Computed values

Formula & Space group & Case & Theory & Remark & Result & experiment \\
\hline
HfPdH & P4/nmm & - & r2SCAN meta-GGA & - & formation energy per atom -0.68 eV atom⁻¹ & - \\
Ti2NbSi & Cmcm & (130) surface & r2SCAN meta-GGA & - & WF 4.32 eV & - \\
Pd$_{20}$Au$_{3}$Ge$_{6}$ & Fm$\bar{3}$m & - & r2SCAN meta-GGA & - & bulk modulus B 158 GPa & - \\
MgVO$_{3}$ & Cmcm & - & spin-polarised G0W0@HSE06 & - & HSE06+G0W0 offset of the lowest empty d level above the conduction band minimum 0.00 eV & - \\
ZrNF & R-3m & - & AFQMC on cohesion (against r2SCAN) & - & auxiliary-field quantum Monte Carlo correction to the cohesive energy 0.09 eV atom⁻¹ & - \\
Cu$_{3}$AsO$_{4}$ & P$\bar{3}$m1 & - & HSE06 hybrid DFT & - & theoretical direct band gap 1.86 eV; theoretical E$_{g}$^SOC 1.51 eV & - \\
BaZr(BO$_{3}$)$_{2}$ (barium zirconium borate) & R$\bar{3}$c & - & r2SCAN+rVV10 & - & average volume per atom 13.0 A^3/atom & BaZr(BO3)2 (R3c): volume = 13.07 Å³/atom (diffraction) \\
TaVO$_{5}$ & Pnma & - & r2SCAN meta-GGA & - & average volume per atom 16.4 A^3/atom & volume = 16.19 Å³/atom (diffraction) \\
Nb$_{3}$Fe$_{20}$B$_{6}$ & Fm$\bar{3}$m & - & r2SCAN meta-GGA & - & modulus of rigidity 92 GPa; tensile modulus 241 GPa & - \\
BaCaNi$_{3}$Ge$_{2}$ & Pmma & - & r2SCAN meta-GGA & - & D$_{calc}$ 5.91 g/cm^3; energy above the lowest-energy combination of other phases 44 meV atom⁻¹; cohesive energy 4.13 eV atom⁻¹; density of states at the Fermi level 0.53 per eV per atom & - \\
Sr(OH)$_{2}$·H$_{2}$O & Pmc2$_{1}$ & - & r2SCAN+rVV10 & - & average volume per atom 9.2 A^3/atom & - \\
PbMg$_{2}$F$_{6}$ & P$\bar{3}$1m & - & diffusion Monte Carlo on cohesion (with LDA's fixed nodes) & - & DMC atomization energy per atom 4.71 eV atom⁻¹ & - \\
xenotime YPO4 & I41/amd & gap: G0W0 & G0W0@r2SCAN & - & theoretical minimum direct G0W0 band gap without excitonic effects 9.29 eV & - \\
Mn2FeGa3 & Cmce & - & PBEsol+DMFT at 600 K with a fixed double counting, paramagnetic & - & gap in the paramagnetic DMFT spectral function 0.0 eV; largest instantaneous local magnetic moment along one axis from DMFT 3.20 μ_B; long-time local moment from DMFT 2.90 μ_B & - \\
KMgAs & P4/nmm & - & r2SCAN meta-GGA & - & average volume per atom 26.8 A^3/atom & - \\
Ga$_{3}$Se & R$\bar{3}$m & - & r2SCAN meta-GGA & - & average volume per atom 19.9 A^3/atom & - \\
C15 LaIr$_{2}$ & - & - & r2SCAN meta-GGA & - & total magnetic moment per atom 0.00 μB/atom & - \\
Ba$_{2}$SrY$_{2}$Cu$_{2}$PtO$_{10}$ & C2/m & - & r2SCAN meta-GGA & - & max. atomic moment 0.62 μ_B; μ$_{0M}$ 0.00 T; energy advantage of parallel spin alignment over the best alternative arrangement -4 meV per magnetic atom & - \\
K$_{2}$V$_{3}$Te$_{6}$ & C2/m & - & r2SCAN+rVV10 & the magnetic order is undecided & max. atomic moment 2.01 μ_B; μ$_{0M}$ 0.19 T; absolute DOS spin polarization at E$_{F}$ 69 %; energy advantage of parallel spin alignment over the best alternative arrangement 1 meV per magnetic atom & - \\
dolomite-type CaSn(BO$_{3}$)$_{2}$ & - & (01$\bar{1}$2) surface plane & r2SCAN meta-GGA & - & surface energy per unit area 0.94 J m-2 & - \\
Sb$_{2}$TeBr & R$\bar{3}$m & (0001) surface plane & r2SCAN+rVV10 & - & valence band maximum below the vacuum level 5.34 eV & - \\
Hg$_{2}$Cd$_{2}$ZnSe$_{5}$ & C2 & - & G0W0 with the Wannier-Mott model (from r2SCAN) & with the binding by the Wannier-Mott model & theoretical G0W0+BSE optical gap 0.93 eV; lowest direct exciton energy (G0W0+BSE) 0.93 eV & - \\
ZrMnFe & Amm2 & - & r2SCAN meta-GGA & - & average volume per atom 15.6 A^3/atom & - \\
K$_{2}$MnO$_{3}$ & Cmcm & (201) surface plane & r2SCAN+U & - & valence band maximum below the vacuum level 3.33 eV & - \\